DFT results

Task: estimate the r2SCAN+U+rVV10 result for Lu2Cu2O5 [Pna21].
Answer: bulk modulus 140 GPa

Q: What does r2SCAN give for Li2Pd2Be [Pm]?
A: The bulk modulus is 76 GPa.

Task: estimate the r2SCAN result for Ti2MoCu [P4/mmm].
Answer: bulk modulus 152 GPa

Q: What does r2SCAN give for Fe7Ni8Si8 [F-43m]?
A: The bulk modulus is 156 GPa.

Q: What does r2SCAN give for La2Ta2O7Cl2 [P4_2/m]?
A: The bulk modulus is 78 GPa.

Task: estimate the LDA result for HgSc2Hf2N3 [P6_3/mmc].
Answer: bulk modulus 194 GPa

Q: What does r2SCAN give for zinc orthoperiodate (Zn5I2O12) [P312]?
A: The bulk modulus is 154 GPa.

Q: What does r2SCAN give for Mo2P3 [P-6m2]?
A: The bulk modulus is 180 GPa.

Task: estimate the r2SCAN+rVV10 result for CsSc3Te5 [Pnma].
Answer: bulk modulus 31 GPa

Task: estimate the r2SCAN+rVV10 result for KSr5Cr8P8 [Amm2].
Answer: bulk modulus 33 GPa

Q: What does r2SCAN give for Al3AsS3 [Cmc21]?
A: The bulk modulus is 49 GPa.

Q: What does r2SCAN+rVV10 give for CaMgS2 [Fd-3m]?
A: The bulk modulus is 71 GPa.

Q: What does r2SCAN give for Ba9V4Sb2O24 [P-3m1]?
A: The bulk modulus is 77 GPa.

Q: What does r2SCAN+rVV10 give for Ir7As5Te3Se8 [R3]?
A: The bulk modulus is 135 GPa.

Task: estimate the r2SCAN result for Cs8BaTi2O9 [P-1].
Answer: bulk modulus 27 GPa

Q: What does r2SCAN give for Ta4Nb4NiBeSi2 [P4/nbm]?
A: The bulk modulus is 210 GPa.

When VO2 (monoclinic M1, P21/c) is measured, the bulk modulus is 194 GPa (single crystal, 300 K, single-crystal XRD equation of state).
Task: estimate the r2SCAN result for paramontroseite vanadium dioxide.
Answer: bulk modulus 88 GPa

Experimentally, TiS2 (P-3m1) has a bulk modulus of 45.9 GPa (by x-ray diffraction under pressure).
Q: What does r2SCAN+rVV10 give for titanium disulfide (TiS2) [C2/m]?
A: The bulk modulus is 28 GPa.

Task: estimate the r2SCAN result for Na15Mg4Al7Sn4O30 [C2].
Answer: bulk modulus 126 GPa

Q: What does r2SCAN give for Os2MnSi [Fm-3m]?
A: The bulk modulus is 299 GPa.

Q: What does r2SCAN give for Eu2Pt2O7 [Fd-3m]?
A: The bulk modulus is 195 GPa.

Q: What does r2SCAN+rVV10 give for Os2TiSn [Fm-3m]?
A: The bulk modulus is 262 GPa.

Q: What does r2SCAN give for Er2Ru2Sn [C2/c]?
A: The bulk modulus is 113 GPa.

Task: estimate the r2SCAN result for LiTa3Os4 [Im-3m].
Answer: bulk modulus 277 GPa